DFT results

Task: estimate the r²SCAN result for Sr₂ZnBi₂ (Ibam) (+1.2% uniaxial strain along [001]).
Answer: volume per atom 34.0 Å^3/atom

Q: What does r²SCAN give for Zr₃Ti₃C₂N₄ (Cm) (+2% uniaxial strain along [010])?
A: The volume per atom is 11.2 Å^3/atom.

Q: What does GGA-PBE give for CdZnSeTe (Pm)?
A: The volume per atom is 29.6 Å^3/atom.

Q: What does GFN1-xTB (tight binding) give for Cu (Fm-3m)?
A: The volume per atom is 14.0 Å^3/atom.
Measurements on Cu (Fm-3m) find a volume of 11.58 Å³/atom (diffraction).